First-principles data

LuInSc2Tl4Se8 [C2/m, monoclinic] by WC → theoretical band gap 0.0 eV
Na2InGaSe4 [Amm2] by r2SCAN meta-GGA (remark: doubtful) → orientationally averaged effective hole mass (harmonic average) 1.339 m₀
C30H20OS [P-1, triclinic] by r2SCAN+D3(BJ) (remark: doubtful: it includes the strain energy of another functional's geometry) → E_form 0.0 eV atom⁻¹
Hf2WV2Se10 (hafnium tungsten vanadium selenide) [P-3m1, trigonal] by rVV10 → density of states within about 0.4 eV of the Fermi energy 0.523 states/eV per atom, spin polarization P close to the Fermi level 49.44 %, maximum site-projected spin moment 1.252 μ_B, magnetocrystalline anisotropy per atom (positive favours an easy axis over an easy plane) -0.059 meV/atom, magnetocrystalline anisotropy energy per unit volume (positive values favor an easy axis) -0.413 MJ/m³, orbital part of the moment on the most strongly magnetic element -0.021 μ_B
Mn-Co compound Mn4Co5 [I4/mmm, tetragonal] by GAM → density of states within about 0.2 eV of the Fermi energy 0.656 states/eV per atom, spin polarization P close to the Fermi level -56.55 %, maximum site-projected spin moment 3.553 μ_B
Co-Pt-Cu compound Co4Pt5Cu [P4/mmm, tetragonal] by EAM (force field) → polycrystalline shear modulus in the Voigt-Reuss-Hill approximation 63.86 GPa, Hill Young's modulus EH 175.1 GPa, c11 332.0 GPa, c12 158.4 GPa, c13 204.0 GPa, c33 251.8 GPa
Pd6Au5In [P2/m] by DFT (PBEsol) → E_form -0.2 eV atom⁻¹
χ-WCo3, +2.4% (0001) biaxial strain by PET-OMat-S (machine-learned potential) → strain-induced change in total energy 21.27 meV/atom, mean in-plane normal stress in the tension-positive convention 12.08 GPa
RuAuCu4 [Pmmm] by r2SCAN meta-GGA → theoretical band gap 0.0 eV
Ta2SnO6 [C2/c], +2% uniaxial strain along [010] by r2SCAN meta-GGA → volume per atom 13 Å³/atom [experiment: unstrained Ta2SnO6 (Cc): volume = 12.85 Å³/atom (diffraction)]
Mn3GaVSe8 [R3m], -1% biaxial strain in the (0001) plane by DFT (PBEsol) (remark: doubtful) → density of states within about 0.4 eV of the Fermi energy 0.453 states/eV per atom, spin polarization P close to the Fermi level -35.30 %, maximum site-projected spin moment 2.017 μ_B, strain-induced change in total energy 1.763 meV/atom, mean in-plane normal stress in the tension-positive convention -1.543 GPa
LiTaPtZn [F-43m] by LAK → effective mass of electrons 0.65 m₀
K2Zr2O5 (potassium zirconium oxide) [C2/m, monoclinic], fixed K2Ti2O5 cell by r2SCAN meta-GGA → energy at which optical absorption first reaches 10 per micrometre 5.432 eV, optical reflectivity at a wavelength of 589 nm 9.611 %, real refractive index (589 nm) 1.899, imaginary refractive index (589 nm) 0.000, real refractive index (193 nm) 2.465, imaginary refractive index (193 nm) 0.435
Hf2Ir2Co2ZnIn [P-4m2] by BLYP → density of states within about 0.2 eV of the Fermi energy 0.375 states/eV per atom, spin polarization P close to the Fermi level 67.88 %, maximum site-projected spin moment 0.673 μ_B
C4H4N6Te5 [P21/c] by rVV10 → effective mass of electrons 1.76 m₀
Hf4Zn2Ga5 [P2/m] by SevenNet-l3i5 (machine-learned potential) → E_form -0.4 eV atom⁻¹
ordered LiIn0.5Ga0.5SeTe [C2, monoclinic] by DFT (PBEsol) → vt (polycrystal) 1.698 km/s, Debye temperature ΘD from the average sound velocity 187.3 K
La-Ta-Sn compound LaTa2Sn2 [I4/mmm, tetragonal] by HSE06 hybrid DFT → density of states within about 0.2 eV of the Fermi energy 0.266 states/eV per atom
Ti-Ru-Al compound TiRu2Al5 [P2/m, monoclinic], fixed TiNi2Al5 cell by r2SCAN meta-GGA → density of states within about 0.2 eV of the Fermi energy 0.669 states/eV per atom
rock-salt InAs [Fm-3m], at 4 GPa by HSE06 hybrid DFT → theoretical band gap 0.0 eV [experiment: InAs (zincblende, F-43m) at ambient pressure: band gap = 0.35 eV (300 K)]
V-Co compound V7Co [I4/mmm, tetragonal] by HSE06 hybrid DFT → bulk modulus B 221 GPa
SbNO2Cl6 [Cmmm, orthorhombic] by SevenNet-l3i5+D3(BJ) (machine-learned potential) → volume per atom 24 Å³/atom
In7As3Sb4 [R3, rhombohedral] by PET-MAD-S 1.6 (machine-learned potential) → E_form -0.3 eV atom⁻¹
KBaTa2O6 (potassium barium tantalum oxide) [Fm-3m, cubic] by r2SCAN meta-GGA → a-axis length 8.094 Å, ρ 7.946 g/cm3, mean nearest-neighbour (NN) spacing 2.191 Å
C2N2S4 [P21/c, monoclinic] by HSE06+D3(BJ) → theoretical minimum direct band gap 3.974 eV
Pb4Sn3S7 (lead tin sulfide) [Imm2, orthorhombic] by PET-OMAD-S (machine-learned potential) → volume per atom 25 Å³/atom
Au2SiSe3 [Cc, monoclinic] by r2SCAN meta-GGA → Debye temperature ΘD from the average sound velocity 157.7 K
In-Sn compound In2Sn7 [P-31m, trigonal], -0.5% (0001) biaxial strain by r2SCAN meta-GGA → volume per atom 27 Å³/atom
ordered CdSe0.5Te0.5 [P4/nmm, tetragonal], uniaxial strain ε = +1.5% along [100] by DFT-LDA → density of states within about 0.2 eV of the Fermi energy 0.413 states/eV per atom
BaLaNiSbO6 [Cm, monoclinic], P = 8 GPa by evGW0@r2SCAN (remark: doubtful: the step to a band edge, which was taken from another method's bands, may not hold here) → theoretical band gap 4.4 eV
LiBi4Nb3O14 (lithium bismuth niobium oxide) [C2/c, monoclinic], +4.5% [001]/[010] shear strain by DFT (PBEsol) → theoretical band gap 2.7 eV [experiment: unstrained LiBi4Nb3O14 (C2/c): band gap = 3.0 eV (UV-visible spectra)]
SrWF6 (strontium tungsten fluoride) [Fm-3m, cubic], initially in the Fm-3m phase by vdW-DF-cx (remark: without LO-TO splitting) → highest optical phonon frequency at Γ 655 cm^-1